Simulation summary

Compound, Space group, Case, Theory, Remark, Result, lab value
In2AsSb, "P3m1, trigonal", -, DFT-PBE, doubtful: it includes the strain energy of another functional's geometry, formation energy per atom -0.15 eV/atom, -
Pt4S3Se5, P3m1, -, optB88-vdW, without LO-TO splitting, highest Γ-point phonon frequency 319 cm^-1, -
BaSrZr2O6, Amm2, -, DFT-PBEsol, -, volume 14.4 Å3/atom, -
In2GaAl2P5, "R3m, rhombohedral", +0.5% biaxial strain in the (10-10) plane, DFT-PBEsol, -, volume 22.4 Å3/atom, -
Rb2YTe2F, "Cmmm, orthorhombic", -, DFT-PBE, -, calculated VBM–CBM gap 0.76 eV, -
AuAgMg2, "Fm-3m, cubic", -, optB88-vdW, -, volume 18.3 Å3/atom, -
InGa2Sb3, "Imm2, orthorhombic", -, PBEsol+D3(BJ), -, formation energy per atom -0.04 eV/atom, -
MgZn3O4, "P3m1, trigonal", on the lattice of CdZn3O4, DFT-PBE, -, calculated VBM–CBM gap 0.98 eV, "MgZn3O4 (alloy, P63mc): band gap = 3.83 eV (film, optical absorption)"
AgZn2InSe4, "I-42m, tetragonal", -, PET-OMAD-S (machine-learned potential), -, frequency of the lowest Γ-point optical mode (negative values denote imaginary frequencies) 48.49 cm^-1, -
Mn3AlC, "Pm-3m, cubic", -, DFT-PBEsol, -, formation energy per atom -0.25 eV/atom, -
ScPb2NbO6, "Pmm2, orthorhombic", +1.6% uniaxial strain along [010], HSE03, -, calculated smallest direct gap 3.304 eV, "unstrained ScPb2NbO6 (alloy, Pm-3m): band gap = 3.2 eV (optical absorption edge)"
CuSbSe2O8, Pm, -, DFT-HSE06, -, calculated smallest direct gap 1.443 eV, -
Ga2AlN3, "P3m1, trigonal", -1% uniaxial strain along [11-20], DFT-PBEsol, -, electron band mass 0.23 m_0, -
Ti3Mn3Sn2, "P-6m2, hexagonal", -, DFT-PBE, doubtful, volume 16.5 Å3/atom, -
ZrTi2N3, P-3m1, P3m1 order with 33% unlike pairs, vdW-DF-cx, -, D(E) averaged from about 0.4 eV below to about 0.4 eV above EF 0.373 states/eV per atom; energy measured from that of the P-3m1 ordering with an unlike-pair fraction of 33% 0.002 meV per atom, -
MgTe, Fm-3m, -, DFT-PBEsol, -, energy relative to zinc blende -3.02 meV per atom, -